DFT (r2SCAN) predicts that TaRh2Ir [#123] has a ΔE_f of -0.69 eV per atom.

r²SCAN+rVV10 predicts that NiAs-type cobalt arsenide has a crystal density of 8.34 g/cm^3, an energy relative to competing phases of 42 meV atom⁻¹, an E_coh per atom of 4.21 eV per atom and a D(E_F) of 0.56 per eV per atom. As measured, CoAs (orthorhombic, Pnma) has a density of 8.22 g/cm³ (298 K).

PBEsol against the same mixture predicts that Mg6PdAl2 [#189] (compare: mixture) has a PBEsol energy relative to the mixture of competing phases of 60 meV atom⁻¹.

a switching path predicts that NaOH·H2O [#7] has an intrinsic ferroelectric switching field E_sw of 14.7 MV/cm.

DFT (r2SCAN) predicts that CaTaN2 [R-3m] has an atomic volume of 12.0 Å³/atom.

r²SCAN+rVV10 predicts that K2MgH4 [#139] (gap: HSE06, wavelength: 589, thickness: 500) has a calculated E_P at the smallest direct gap of 0.92 eV.

DFT (r2SCAN) predicts that TbCd [Pm-3m] has a ΔE_f of -0.39 eV per atom.

PBEsol with the coupling to phonons gives ScBeSi [#129] a Sommerfeld coefficient of 5.85 mJ/(mol K²).

PBE with spin-orbit coupling, by independent particles and with the shift to HSE06's gap, where absorption reaches 1 per μm predicts that Mg2OsH6 [R-3] (gap: HSE06, wavelength: 532, thickness: 500) has a photon energy at which the absorption coefficient reaches 1 μm⁻¹ with spin-orbit coupling of 4.96 eV.

DFT (PBE) gives Ca5TlGe2 [#140] a crystal density of 3.86 g/cm^3, an energy relative to competing phases of 24 meV atom⁻¹, an E_coh per atom of 2.93 eV per atom and a D(E_F) of 0.73 per eV per atom.

r²SCAN+rVV10, averaged at 300 K gives Ca2SnAsBr5 [#156] an average effective mass of holes of 0.77 m₀.

r²SCAN with spin-orbit coupling gives ThGeTe [#139] an energy gap at the r²SCAN level with spin–orbit interaction of 0.00 eV.

DFT (r2SCAN) gives YN [P63/mmc] (no spin) a calculated smallest valence-to-conduction band separation at the same k-point of 1.37 eV. In experiments on YN (Fm-3m), the smallest direct gap is 1.45 eV (powder, optical absorption edge).

DFT (r2SCAN) gives LiMg2TcN4 [Cmc21] a magnetic moment of 0.00 μB per atom.

DFT (r2SCAN) gives CaIr2Si2 [I4/mmm] an ω_ln of 23.2 meV and an electron–phonon coupling constant times mean square phonon energy in r2SCAN of 201 meV².

r²SCAN+rVV10 predicts that zirconium monobromide [#166] has a hyperbolic bandwidth of 0.00 eV, a C* value in CIELAB colour space of 8, a CIELAB L* of 66, an a* of -1, a b* value of -8 and a solar absorptance of a flat surface of 65 %.